Calculated properties

| Formula | Symmetry | System | Theory | Remark | Result | expt. |
|---|---|---|---|---|---|---|
| WC-type TaN | - | - | r2SCAN+rVV10 | - | DOS at E_F 0.027 states/eV per atom | - |
| ordered Nb₀.₄Ta₀.₆ | I4/mmm | - | LAK | - | N(E) within ~0.2 eV of E_F 1.308 states/eV per atom | - |
| In₆Ga₂Te₃Se₅ | Pm | +2% biaxial strain in the (001) plane, other dimensions held | PBE+D3(BJ) | - | strain-induced change in total energy 5.388 meV/atom; average in-plane normal stress (+ tensile, − compressive) 1.431 GPa | - |
| Nb2TaCo3 | Cm | - | PET-OMat-S (machine-learned potential) | - | softest optical mode frequency at q = 0 (negative if unstable) 65.22 cm⁻¹ | - |
| LiAuF₆ | R-3 | -1.6% biaxial strain in the (0001) plane | DFT (LDA) | without LO-TO splitting | highest Γ-point phonon frequency 632 cm⁻¹ | - |
| 1T-HfSe₂ | P-3m1 | - | DFT (LDA) | - | average volume per atom 23 Å^3/atom | - |
| Na₂Li₂TeSe₃ | P3m1 | - | DFT-PBEsol | - | computed band gap 0.0 eV | - |
| Al4PAs3 | Cm | Cm order with 42% unlike pairs | GFN1-xTB (tight binding) | - | average volume per atom 22 Å^3/atom | - |
| ScGaAlN₃ | I4mm | -3% biaxial strain in the (001) plane, other dimensions held | DFT-PBEsol | - | softest optical mode frequency at q = 0 (negative if unstable) 171.7 cm⁻¹ | - |
| Ga₄TeSeS₂ | P3m1 | -2.4% biaxial strain in the (0001) plane | PBE+D3(BJ) | - | softest optical mode frequency at q = 0 (negative if unstable) 21.70 cm⁻¹ | - |
| Hf₂Si₂PCl | P4mm | - | PET-OMAD-S (machine-learned potential) | - | average volume per atom 17 Å^3/atom | - |
| RuRh | R-3m | - | PET-OMat-S (machine-learned potential) | - | average volume per atom 14 Å^3/atom | - |
| Ge₃C | P6₃mc | - | DFT-PBEsol | - | ΔE_f 0.6 eV per atom | - |
| Cu₂InGaO₄ | Pnnm | +2% biaxial strain in the (100) plane, other dimensions held | DFT-PBE | - | average nearest-neighbor distance 1.951 Å; minimum first-shell coordination distance d_min of Cu 1.892 Å; distance from Cu to its farthest first-shell neighbor 1.900 Å | - |
| vacancy-ordered double perovskite Cs2TeCl6 | Fm-3m | -1.5% uniaxial strain along [110] | DFT-PBEsol | without LO-TO splitting | highest Γ-point phonon frequency 279 cm⁻¹ | unstrained Cs2TeCl6 (Fm-3m): highest zone-centre phonon 289 cm⁻¹ (single crystal, Raman) |
| GeSi7 | I-42m | on the lattice of SnSi7 | PET-MAD-S 1.6 (machine-learned potential) | - | C44 61.99 GPa; Poisson's ratio (Hill) 0.191; speed of sound (longitudinal, polycrystalline) 7.243 km/s; aggregate shear-wave velocity V_S 4.478 km/s; elastic Debye temperature θ_D 526.8 K | - |
| IrPd3Si4 | Pm | +3% uniaxial strain along [001] | DFT-PBE | - | distance from Pd to its farthest first-shell neighbor 3.004 Å; average transverse strain -1.143 % | - |
| MnPS₃ | C2/m | - | DFT (LDA) | - | computed direct band gap 0.863 eV | band gap 3.0 eV (monoclinic) |
| LiBaBiTeO₆ | F-43m | - | SevenNet-l3i5 (machine-learned potential) | without LO-TO splitting | highest Γ-point phonon frequency 693 cm⁻¹ | - |
| PbZnSeTe | R3m | - | PET-MAD-S 1.6 (machine-learned potential) | - | average volume per atom 34 Å^3/atom | - |
| FeNi | Pm-3m | - | PET-OMat-S (machine-learned potential) | without LO-TO splitting | highest Γ-point phonon frequency 223 cm⁻¹ | - |
| Al2Cu | P-3m1 | - | PET-OMat-S (machine-learned potential) | - | average volume per atom 15 Å^3/atom | Al2Cu (I4/mcm): volume 14.96 Å³/atom (diffraction) |
| VPt₃Se₈ | P-3m1 | +2% uniaxial strain along [1-100] | LAK | - | computed band gap 0.0 eV | - |
| Cd3PbS2Se2 | Pm | - | DFT-PBE | - | hole eff. mass (directional harmonic avg.) 0.893 mₑ | - |